DFT results

PBEsol predicts that Ba₄Pd₄Te₃Se [Imm2, orthorhombic] ((010) biaxial strain, ε_∥ = +3%, ε_⊥ = 0) has a lowest optical phonon frequency at Γ (imaginary shown as negative) of 39.78 cm-1.

PBEsol gives In₃As₂S [P-3m1, trigonal] a lowest optical phonon frequency at Γ (imaginary shown as negative) of 66.91 cm-1.

HSE06 predicts that tungsten titanium molybdenum carbide (WTiMo₂C₄) [Pmm2, orthorhombic] has a DOS within ~0.2 eV of E_F of 0.375 states/eV per atom.

r2SCAN gives Au₂SiSe₃ [Cc, monoclinic] (remark: without LO-TO splitting) a highest optical phonon frequency at Γ of 450 cm-1.

r2SCAN+D3(BJ) gives 2H-TaS2 [P63/mmc] (+1.5% uniaxial strain along [1-100]) a unit-cell edge length a of 3.353 Å, a c-axis lattice parameter of 12.09 Å, a crystallographic density D_x of 6.984 g/cm³, a mean distance to the closest neighbouring atom of 2.466 Å, a minimum distance from S to its nearest neighbors of 2.466 Å and a d_max from S to its first coordination shell of 2.480 Å. Experiment gives unstrained TaS2 (hexagonal, P63/mmc) a = 3.314 Å and a density of 6.86 g/cm³.

PBEsol predicts that the Ca-Ag-Ga compound Ca₂AgGa [P4/mmm, tetragonal] (remark: doubtful) has an average Fermi velocity of 5.481 10⁵ m/s.

r2SCAN gives copper iridium germanide (Cu₃Ir₄Ge₂) [P-3m1, trigonal] (using the Cu₃Co₄Ge₂ cell parameters) a lowest optical phonon frequency at Γ (imaginary shown as negative) of 102.8 cm-1.

r2SCAN predicts that the Mn-Ni-Ga compound MnNiGa [P6₃/mmc, hexagonal] (remark: without LO-TO splitting) has a highest optical phonon frequency at Γ of 296 cm-1.

r2SCAN+D3(BJ) predicts that Bi₂Sb₂S₂Te₃Se [Cm, monoclinic] has a crystallographic density D_x of 6.577 g/cm³, a mean distance to the closest neighbouring atom of 2.848 Å, a unit-cell edge length a of 20.25 Å, a unit-cell parameter b of 4.150 Å, a c-axis lattice parameter of 7.203 Å and a β (conventional cell) of 97.91 deg.

GW (G0W0@r2SCAN) predicts that Pb₂SeTe [P-3m1, trigonal] has a computed band gap of 1.37 eV. In the lab, PbSe0.5Te0.5 (alloy, Fm-3m) shows a band gap of 0.3 eV (300 K, optical gap).

MACE-MPA-0 (machine-learned potential) predicts that Co₂Ni₂GeSi [P4mm, tetragonal] (using the Pd₂Ni₂GeSi cell parameters) (remark: without LO-TO splitting) has a highest optical phonon frequency at Γ of 329 cm-1.

PET-MAD-S 1.6 (machine-learned potential) gives strontium copper sulfide (SrCu₂S₂) [I4/mmm, tetragonal] (remark: without LO-TO splitting) a highest optical phonon frequency at Γ of 314 cm-1.

PBEsol+SOC gives europium iridium germanide (EuIr₂Ge₂) [I4/mmm, tetragonal] a DOS within ~0.2 eV of E_F of 1.095 states/eV per atom, a highest spin magnetic moment among all atomic sites of 6.423 Bohr magnetons and a largest single-atom μ_orb (magnitude) of 0.383 Bohr magnetons.

rVV10 gives ruthenium aluminum chloride (RuAlCl₆) [R-3m, rhombohedral] (-2% uniaxial strain parallel to [0001]) (remark: not the ground state) a highest spin magnetic moment among all atomic sites of 0.732 Bohr magnetons, an energy difference ΔE with respect to the unstrained lattice of 2.291 meV atom⁻¹ and a uniaxial normal stress (compression negative) of -1.202 GPa.

r2SCAN predicts that the Mg-Hf-Pt compound MgHfPt₂ [Fm-3m, cubic] has a crystallographic density D_x of 14.55 g/cm³, a mean distance to the closest neighbouring atom of 2.801 Å, a unit-cell edge length a of 6.469 Å and an avg. NN distance at the Pt site (8 neighbors) of 2.801 Å.

r2SCAN predicts that the Mg-Rh-Cu compound Mg₃RhCu₂ [P4/mmm, tetragonal] has a crystallographic density D_x of 5.564 g/cm³, a mean distance to the closest neighbouring atom of 2.685 Å, a unit-cell edge length a of 3.117 Å, a c-axis lattice parameter of 9.306 Å and an avg. NN distance at the Rh site (14 neighbors) of 2.846 Å.

r2SCAN gives cesium rubidium selenide (Cs₃RbSe₂) [P-4m2, tetragonal] a lowest optical phonon frequency at Γ (imaginary shown as negative) of 38.49 cm-1, an orientationally averaged electronic relative permittivity ε_r,∞ of 3.257, a polarization-averaged long-wavelength refractive index of 1.805 and a signed birefringence (n_ε − n_ω) of 0.001.

HSE06 predicts that the Hf-Cd compound HfCd [P4/nmm, tetragonal] has an average volume per atom of 21.7 Å^3/atom.

WC gives silver nickel phosphide (AgNiP) [F-43m, cubic] (using the CuNiP cell parameters) a magnetization M of 0.00 μB per atom.

PBEsol predicts that tungsten aluminum carbide (WAlC₂) [P3m1, trigonal] has a bulk modulus of 190 GPa.

evGW0@r2SCAN gives rubidium hafnium bromide (Rb₂HfBr₆) [I4/m, tetragonal] a computed band gap of 5.98 eV.

LDA predicts that ZnAu3 [Pm-3m] has an elastic constant C44 of 32.24 GPa, a Poisson's ratio ν_H in the Hill approximation of 0.438, a longitudinal sound speed in the polycrystalline material of 3.471 km s⁻¹, a transverse acoustic velocity v_T in polycrystalline form of 1.152 km s⁻¹ and a Debye temperature (elastic) of 155.1 K.

LDA gives SrRuFeGe2 [F222] a magnetization M of 0.37 μB per atom.

HSE06 predicts that gallium aluminum phosphide (Ga₃AlP₄) [Pmm2, orthorhombic] (using the Ga₃AlAs₄ cell parameters) has a computed minimum vertical band gap of 2.065 eV.

HISS predicts that the Mn-Cu compound MnCu [P4/mmm, tetragonal] (using the MnPd cell parameters) has a DOS within ~0.4 eV of E_F of 0.327 states/eV per atom, a highest Γ-point phonon frequency of the simulation cell of 193.1 cm-1 and a highest spin magnetic moment among all atomic sites of 4.655 Bohr magnetons.

r2SCAN predicts that scandium aluminum nitride (Sc₂AlN₃) [P-3m1, trigonal] ((0001) biaxial strain, ε_∥ = -1.5%, ε_⊥ = 0) has a computed band gap of 0.75 eV.

vdW-DF gives the Ta-W-Nb compound TaW₂Nb [F-43m, cubic] a DOS within ~0.2 eV of E_F of 0.732 states/eV per atom.

r2SCAN gives LuAlCO [R-3m, rhombohedral] an average volume per atom of 12.7 Å^3/atom.

r2SCAN+rVV10 predicts that dhcp Pd has an average volume per atom of 14.7 Å^3/atom. Measurements on Pd (Fm-3m) find a volume of 14.75 Å³/atom (diffraction).

PBEsol gives GaAl2P2Sb [P3m1] (remark: without LO-TO splitting) a highest optical phonon frequency at Γ of 411 cm-1.

PBEsol predicts that Ca₄H₆BrCl [C2/m, monoclinic] (biaxially strained by +1.5% in the (010) plane) has a total (electronic + ionic) dielectric constant of 14.6.

AM05 gives barium strontium copper arsenide (BaSrCuAs₂) [Cmc2₁, orthorhombic] ([001]–[010] shear strain: +4.5%) a DOS within ~0.2 eV of E_F of 0.619 states/eV per atom, an energy difference ΔE with respect to the unstrained lattice of 3.556 meV atom⁻¹ and a shearing stress (τ) of 0.927 GPa.